## Ba2CaAl [P4/mmm]
MACE-MPA-0 (machine-learned potential) results
volume: 43.5 Å³/atom

## Ti2CuSn [P4/mmm]
DFT-r2SCAN results
volume: 16.4 Å³/atom

## NiAu2Zn3 [P4/mmm]
r²SCAN+SOC results
volume: 14.2 Å³/atom

## SrAuGa3 [No. 107]
DFT-HSE06 results
volume: 21.4 Å³/atom

## Ca4TiN4 [P-1]
r²SCAN+rVV10 results
volume: 15.5 Å³/atom
measured: volume = 15.77 Å³/atom (diffraction)

## Hg3S2Te [No. 119]
PET-OMat-S (machine-learned potential) results
volume: 30.1 Å³/atom

## AcLaTl2Se2S2 [No. 10]
DFT-PBEsol results
volume: 30.5 Å³/atom

## VP2 (vanadium diphosphide) [No. 12], +1.6% uniaxial strain along [001]
DFT-PBEsol results
volume: 13.4 Å³/atom

## CaH2S2 [P-3m1]
rev-vdW-DF2 results
volume: 19.1 Å³/atom

## TaRhGe [F-43m]
PET-OMat-S (machine-learned potential) results
volume: 17.8 Å³/atom

## RbCrS2 [R3m], -2% biaxial strain in the (10-10) plane
DFT-r2SCAN results
volume: 21.1 Å³/atom

## ordered Mg0.5Zn0.5Zr2 [No. 123]
vdW-DF2 results
remark: doubtful: it relaxed to a cell whose proportions differ from the given one's by over 8%
volume: 22.9 Å³/atom